Computed values

We ran r²SCAN on ThSe (Fm-3m) and found that its formation energy from the elements is -1.72 eV/atom.
When CaAl4Ti5N10 (P3m1) is calculated with r²SCAN, the formation energy from the elements is -1.72 eV/atom.
We ran r2SCAN+rVV10 on ZrTeSe2 (Pnma) and found that its formation energy from the elements is -1.13 eV/atom.
When CsFe2GeAs (I4mm) is calculated with r²SCAN, the formation energy from the elements is -0.14 eV/atom.
When NbAgS2 (R3m) is calculated with r2SCAN+rVV10, the formation energy from the elements is -0.93 eV/atom.
We ran r2SCAN+rVV10 on SnHgCu2Te4 (I-4) and found that its formation energy from the elements is -0.16 eV/atom.
We ran r2SCAN+rVV10 on ordered Hg0.2Cd0.8Te (R3m) and found that its formation energy from the elements is -0.44 eV/atom.
When Sn2PtO6 (P4_2/mnm) is calculated with r²SCAN, the formation energy from the elements is -1.44 eV/atom.
We ran r2SCAN+rVV10 on Sr9O7 (P-3m1) and found that its formation energy from the elements is -2.60 eV/atom.
When KTaO3 (Fd-3m) is calculated with r²SCAN, the formation energy from the elements is -2.88 eV/atom. As measured, KTaO3 (perovskite, Pm-3m) has a formation enthalpy of -1408 kJ/mol (powder, calorimetry).
When Al2Mg2B6O (R-3m) is calculated with r²SCAN, the formation energy from the elements is -0.64 eV/atom.
When Al2Zr3SiC5 (P6_3mc) is calculated with r2SCAN+rVV10, the formation energy from the elements is -0.55 eV/atom.
We ran r2SCAN+rVV10 on Bi2In2RbCs5As2 (C2) and found that its formation energy from the elements is -0.57 eV/atom.
We ran r2SCAN+rVV10 on tetragonal bismuth oxide iodide and found that its formation energy from the elements is -1.10 eV/atom.
When ThH2S (Pmmn) is calculated with r²SCAN, the formation energy from the elements is -1.27 eV/atom.
When NbOCl (R3m) is calculated with r2SCAN+rVV10, the formation energy from the elements is -1.99 eV/atom.
We ran r²SCAN on BaPb3Dy2Ta2O12 (R3) and found that its formation energy from the elements is -2.82 eV/atom.
We ran HSE06 on GeSi (P-6m2) and found that its formation energy from the elements is 0.03 eV/atom.
When Zn4CeSr4LiP7 (R3m) is calculated with r²SCAN, the formation energy from the elements is -1.03 eV/atom.
We ran r²SCAN on RuMgGdB6 (P2/m) and found that its formation energy from the elements is -0.44 eV/atom.
When InCd (P4/nmm) is calculated with r2SCAN+rVV10, the formation energy from the elements is 0.02 eV/atom.
We ran r²SCAN on MoW2Ti2ScC6 (R3m) and found that its formation energy from the elements is -0.54 eV/atom.
When Re6CaSi4 (P-6m2) is calculated with r²SCAN, the formation energy from the elements is -0.16 eV/atom.
We ran r²SCAN on Sn2Cu2YLa (P3m1) and found that its formation energy from the elements is -0.67 eV/atom.
We ran r²SCAN on InTi2N (R-3m) and found that its formation energy from the elements is -1.18 eV/atom.
When Rh7Y8 (Pm-3m) is calculated with r²SCAN, the formation energy from the elements is -0.81 eV/atom.
We ran r²SCAN on Bi2MgO6 (magnesium bismuthate) (Pbcn) and found that its formation energy from the elements is -1.37 eV/atom.
We ran r2SCAN+rVV10 on HgCs2SbCl6 (Fm-3m) and found that its formation energy from the elements is -1.51 eV/atom.
We ran r²SCAN on Nb3NiBiPb3O13 (Pc) and found that its formation energy from the elements is -2.12 eV/atom.
When Bi2YO3Cl3 (P4/nmm) is calculated with HSE06, the formation energy from the elements is -1.90 eV/atom.
When PbAg2Se3 (Cmc2_1) is calculated with r2SCAN+rVV10, the formation energy from the elements is -0.13 eV/atom.
We ran r2SCANh on orthorhombic CaTiO3 (Pnma) and found that its formation energy from the elements is -3.47 eV/atom. Experimentally, it has a formation enthalpy of -1660.6 kJ/mol (298 K).